{"compound": "orthorhombic sodium bismuth titanate", "space_group": "Cmm2, #35", "system": "at 4 GPa", "method": "HSEsol", "theoretical band gap [eV]": 3.7, "experimental value": "Bi0.5Na0.5TiO3 (rhombohedral perovskite, R3c) at ambient pressure: band gap = 3.3 eV"}
{"compound": "monoclinic GeO4Pb3", "space_group": "Cm, #8", "method": "DFT (LDA)", "theoretical smallest valence-to-conduction band gap at the same k-point [eV]": 1.452}
{"compound": "L21 InMnNi2", "method": "DFT-PBEsol", "magnetic moment [μB per atom]": 1.1, "experimental value": "saturation moment per atom = 1.1 μB"}
{"compound": "hexagonal MoSeTe", "space_group": "P-6m2, #187", "system": "-1% biaxial strain in the (0001) plane", "method": "rev-vdW-DF2", "relative change in the (0001) interplanar spacing [%]": 0.508}
{"compound": "V2N", "space_group": "I41/amd", "method": "DFT-PBEsol", "E_f [eV/atom]": -1.0, "experimental value": "V2N (P-31m): formation enthalpy = -264.5 kJ/mol (298 K)"}
{"compound": "orthorhombic tantalum pentoxide", "space_group": "Cmmm, #65", "system": "+2% biaxial strain in the (100) plane, other dimensions held", "method": "HSE06@PBE", "theoretical band gap [eV]": 3.9, "experimental value": "unstrained Ta2O5 (Amm2): band gap = 4.0 eV (powder, diffuse reflectance)"}
{"compound": "tetragonal Ca2HfO6Ta", "space_group": "P4/mmm, #123", "system": "at 2.5 GPa", "method": "DFT (LDA)", "atomic volume [Å3/atom]": 13}
{"compound": "In2TeSe", "space_group": "R3m", "method": "PBE+D3(BJ)", "frequency of the lowest Γ-point optical mode (negative values denote imaginary frequencies) [cm-1]": 35.65}
{"compound": "monoclinic B2MgS6Sr2", "space_group": "C2/m, #12", "method": "DFT-PBEsol", "atomic volume [Å3/atom]": 20}
{"compound": "orthorhombic Ag2Mo5", "space_group": "Fmmm, #69", "system": "-2.25% biaxial strain in the (001) plane, other dimensions held", "method": "EAM (force field)", "E(ε) − E(0) [meV per atom]": 24.61, "mean in-plane stress σ∥ (positive = tensile) [GPa]": -11.27}
{"compound": "monoclinic aluminum chloride", "space_group": "C2/m, #12", "method": "PBE0", "theoretical smallest valence-to-conduction band gap at the same k-point [eV]": 7.407}
{"compound": "rhombohedral ordered PbZr0.5Hf0.5O3", "space_group": "R3m, #160", "system": "+1.6% uniaxial strain along [0001]", "method": "DFT (r2SCAN)", "electron effective mass [mₑ]": 0.37}
{"compound": "tetragonal ordered HfSn0.5Si0.5O4", "space_group": "I-4m2, #119", "system": "-3% biaxial strain in the (001) plane", "method": "DFT-PBE", "direction-averaged hole mass mh (harmonic mean) [mₑ]": 1.442, "E(ε) − E(0) [meV per atom]": 25.44, "mean in-plane stress σ∥ (positive = tensile) [GPa]": -11.38}
{"compound": "thortveitite-type indium disilicate", "system": "-2.4% uniaxial strain along [100]", "method": "DFT-PBEsol", "lattice constant a [Å]": 6.474, "cell length b [Å]": 8.728, "unit-cell edge length c [Å]": 4.770, "ρ [g/cm^3]": 5.018, "average distance from each atom to its closest neighbor [Å]": 1.723, "shortest bond length from Si to its first coordination sphere [Å]": 1.613, "experimental value": "In2Si2O7 (C2/m): a = 6.626, b = 8.604, c = 4.707 Å (single crystal, 300 K, single-crystal X-ray diffraction, on the paper's own axes); unstrained In2Si2O7 (C2/m): density = 5112 kg/m³, or 5.112 g/cm³"}
{"compound": "orthorhombic O3PbTl2", "space_group": "Cmcm, #63", "method": "DFT-PBEsol", "ρ [g/cm^3]": 9.588, "average distance from each atom to its closest neighbor [Å]": 2.244, "lattice constant a [Å]": 10.37, "cell length b [Å]": 7.305, "unit-cell edge length c [Å]": 6.073, "average distance from the Tl site to its 5 nearest neighbors [Å]": 2.843}
{"compound": "rock-salt ZrN", "space_group": "Fm-3m", "method": "DFT-PBEsol", "remark": "without LO-TO splitting", "highest optical phonon frequency at Γ [cm-1]": 500}